Q: What does LDA give for tetragonal Sc3Au4 in No. 139?
A: The DOS near EF (about ±0.2 eV) is 0.889 states/eV per atom.

Q: What does r2SCAN give for trigonal Mg3Zn5S6Se2 in No. 156?
A: The volume is 21 Å³ per atom.

Task: estimate the GW (G0W0 from HSE06) result for rhombohedral TiSn3S7Se in No. 160.
Answer: calculated Eg 1.5 eV

Q: What does revTPSS give for rhombohedral Rb2SnSe2O8 in No. 166?
A: The formation energy is -1.2 eV per atom.

Task: estimate the MVS result for rhombohedral Ag3TaSeTe3 in No. 160.
Answer: calculated Eg 0.7 eV

Q: What does HSE06 give for orthorhombic Li3NpSe4 in No. 69 (remark: doubtful)?
A: The calculated Eg is 0.2 eV.

Q: What does PBEsol give for tetragonal MnFe3In4 in No. 123?
A: The vt (polycrystal) is 2.053 km/s and the Debye temperature from elastic constants is 272.8 K.

Task: estimate the BLYP result for orthorhombic PbAu2SiSe4 in No. 23 (on the lattice of BaAu2SiSe4).
Answer: me* 0.53 mₑ

Q: What does LDA give for Fe3Pt2PdNi2 in Pmmm?
A: The DOS near EF (about ±0.2 eV) is 0.735 states/eV per atom, the spin polarisation near the Fermi level is -36.99 % and the max. atomic spin moment ms is 2.902 Bohr magnetons.

Task: estimate the PET-OMat-S (machine-learned potential) result for Ti4RuCo4Ni in P4/mmm (-0.75% biaxial strain in the (001) plane).
Answer: volume 13 Å³ per atom

Task: estimate the PBEsol result for LiNbO3-type MgTiO3 in R3c (remark: without LO-TO splitting).
Answer: highest phonon wavenumber at q = 0 (without LO–TO splitting) 782 1/cm
Measurements on MgTiO3 (R-3) find a highest zone-centre phonon of 714 cm⁻¹ (powder, 293 K, Raman spectroscopy).

Task: estimate the PBEsol result for MgHg2Zn2Se5 in I-4m2.
Answer: formation energy -0.6 eV per atom

Q: What does DD-r2SCANH give for rhombohedral Sr2AgO2I in No. 166 (on the lattice of Sr2AgO2Br)?
A: The optical absorption threshold at 10 per micron is 5.098 eV, the reflectivity at 589 nm is 10.33 %, the real part of the complex refractive index at 589 nm is 1.947, the optical extinction coefficient at a wavelength of 589 nm is 0.000, the real part of the complex refractive index at 193 nm is 2.147 and the optical extinction coefficient at a wavelength of 193 nm is 0.424.

Q: What does r2SCAN give for rhombohedral TiZrCN in No. 160?
A: The volume is 11 Å³ per atom.

Task: estimate the PBEsol result for monoclinic PtSn3S6Se2 in No. 5.
Answer: density 5.368 g cm⁻³, mean nearest-neighbour (NN) spacing 2.484 Å, cell parameter a 12.61 Å, unit-cell parameter b 7.309 Å, c lattice constant 7.350 Å and ∠(a, c) of the conventional cell 124.6 °

Task: estimate the r2SCAN result for Cd3In in Pm-3m (+0.8% biaxial strain in the (001) plane).
Answer: DOS near EF (about ±0.2 eV) 0.327 states/eV per atom, mean carrier speed at the Fermi energy 14.67 10⁵ m/s and average in-plane stress (tensile positive) 0.522 GPa

Task: estimate the r2SCAN result for tetragonal Nb4O5 in No. 137 (+2.4% biaxial strain in the (100) plane).
Answer: volume 12 Å³ per atom
In the lab, unstrained Nb4O5 (P42/nmc) shows a volume of 11.83 Å³/atom (diffraction).

Q: What does rev-vdW-DF2 give for rhombohedral TiZrSnS6 in No. 148 (R-3 order with 0% unlike pairs)?
A: The ΔE vs. R3 order is -7.278 meV per atom.

Q: What does rev-vdW-DF2 give for monoclinic MnPtSe4 in No. 12?
A: The volume is 20 Å³ per atom.

Q: What does r2SCAN give for triclinic Ca2CrN3 in No. 2?
A: The calculated Eg is 1.0 eV.

Q: What does BEEF-vdW give for hexagonal ZrWCrC in No. 187 (on the lattice of ZrTaCrC)?
A: The DOS near EF (about ±0.2 eV) is 1.096 states/eV per atom.

Q: What does HSE06 give for M'-GdTaO4?
A: The max. atomic spin moment ms is 6.843 Bohr magnetons.

Task: estimate the PET-MAD-S 1.6+D3(BJ) (machine-learned potential) result for WO3 in P6322.
Answer: volume 12 Å³ per atom
Experiment gives WO3 (P21/c) a volume of 13.24 Å³/atom (diffraction).

Q: What does PBEsol give for orthorhombic CdB2O4 in No. 66?
A: The vt (polycrystal) is 3.413 km/s and the Debye temperature from elastic constants is 537.9 K.

Task: estimate the SevenNet-l3i5 (machine-learned potential) result for orthorhombic Sc4Bi3S in No. 65.
Answer: Hill shear modulus 26.14 GPa, VRH Young's modulus 70.48 GPa, Poisson's ratio (Voigt–Reuss–Hill average) 0.348, longitudinal acoustic velocity (polycrystalline average) 4.024 km/s, vt (polycrystal) 1.942 km/s and Debye temperature from elastic constants 221.9 K

Task: estimate the r2SCAN result for rhombohedral In6AlP5Sb2 in No. 160 (+1.2% biaxial strain in the (0001) plane).
Answer: relative change in the (0001) interplanar spacing -0.665 %

Task: estimate the PBEsol result for tetragonal Au4CuBi4 in No. 121.
Answer: DOS near EF (about ±0.2 eV) 0.467 states/eV per atom

Task: estimate the PET-OMat-S (machine-learned potential) result for cubic AlNb2Mo in No. 225 (remark: without LO-TO splitting).
Answer: highest phonon wavenumber at q = 0 (without LO–TO splitting) 308 1/cm

Task: estimate the vdW-DF-cx result for monoclinic TaNbIr10 in No. 12.
Answer: calculated Eg 0.0 eV

Task: estimate the rev-vdW-DF2 result for orthorhombic PbO (+1.6% uniaxial strain along [001], other dimensions held).
Answer: energy relative to the unstrained structure 1.222 meV per atom and σ_uniaxial (tensile > 0) 1.532 GPa

Q: What does revTPSS give for hexagonal Ag3Sn in No. 194?
A: The formation energy is -0.1 eV per atom.
Experimentally, Ag3Sn (Pmmn) has a formation enthalpy of -16.8 kJ/mol (298 K).

Q: What does PBEsol give for Ni3In2 in P-3m1 (on the lattice of Ag3In2)?
A: The mean nearest-neighbour (NN) spacing is 2.611 Å and the Ni-site bond distance averaged over the first neighbor shell is 2.858 Å.